Calculated properties

compound	space group	system	theory	remark	highest optical phonon frequency at Γ [cm^-1]	observed
BaSr3O4	Pm-3m	-	HISS	without LO-TO splitting	318	-
Ti3Pb	P63/mmc	-	r2SCAN	without LO-TO splitting	262	-
Tl3TaTe4	I-43m	-	SOGGA11	without LO-TO splitting	215	-
PdSe2	P21/c	(001) plane strained biaxially by -2%	r²SCAN+rVV10	without LO-TO splitting	262	unstrained PdSe2 (orthorhombic puckered pentagonal layered, Pbca): highest zone-centre phonon 271.5 cm⁻¹ (300 K, Raman)
NiCrF6	R-3	-	r2SCAN	without LO-TO splitting	579	-
Al5As4Sb	R3m	on the lattice of Ga5As4Sb	r2SCAN	without LO-TO splitting	390	-
InGa2B2Sb5	R3m	under 1.5 GPa	SevenNet-0 (machine-learned potential)	doubtful: it relaxed to a cell whose proportions differ from the given one's by over 8%; without LO-TO splitting	479	-
NaLiCdTiO4	I-4	(001) plane strained biaxially by -1.5%	PBEsol	without LO-TO splitting	726	-
In2O3	P63/mmc	under 6 GPa	PBEsol	without LO-TO splitting	631	In2O3 (cubic bixbyite, Ia-3) at ambient pressure: highest zone-centre phonon 628 cm⁻¹ (powder, 300 K, Raman scattering)
Ni2Al	I4/mmm	-	MACE-MPA-0 (machine-learned potential)	without LO-TO splitting	277	-
HgZn4SeTe4	Cm	+1.5% biaxial strain in the (001) plane, other dimensions held	Stillinger-Weber (force field)	without LO-TO splitting	295	-
In2PSb	R3m	-	r2SCAN	without LO-TO splitting	311	-
In6GaP3As4	R3m	-	PET-OMat-S (machine-learned potential)	without LO-TO splitting	327	-
1T-PtS2	-	-	GFN1-xTB (tight binding)	doubtful: it relaxed to a cell whose proportions differ from the given one's by over 8%; without LO-TO splitting	262	PtS2 (P-3m1): highest zone-centre phonon 343 cm⁻¹ (film, Raman)
HfPtAu2	P4/mmm	-	HSE06	without LO-TO splitting	138	-
PbSn5Se6	C2/m	-	SevenNet-l3i5 (machine-learned potential)	without LO-TO splitting	143	-
RuPtGaAl	F-43m	-	PBEsol	without LO-TO splitting	297	-
Hg8S6TeSe	Pm	-	PBEsol	without LO-TO splitting	274	-
PbSi6C	P3m1	-	PET-OMat-S (machine-learned potential)	without LO-TO splitting	642	-
Hf2Sn	Cmmm	(100) plane strained biaxially by -1%	HSE06	without LO-TO splitting	180	-
SrYSi4	I-4m2	constrained to the SrYAl4 lattice	PBEsol	without LO-TO splitting	382	-
rutile GeO2	P42/mnm	-2.25% biaxial strain in the (110) plane, other dimensions held	PBEsol	without LO-TO splitting	879	unstrained GeO2 (rutile, P42/mnm): highest zone-centre phonon 870 cm⁻¹ (B2g Raman)
HfV2O7	Pa-3	-	PBEsol	without LO-TO splitting	1039	-
delta-Pd2Al3	-	biaxially strained by +2% in the (11-20) plane, cell otherwise fixed	PET-OMat-S (machine-learned potential)	without LO-TO splitting	293	-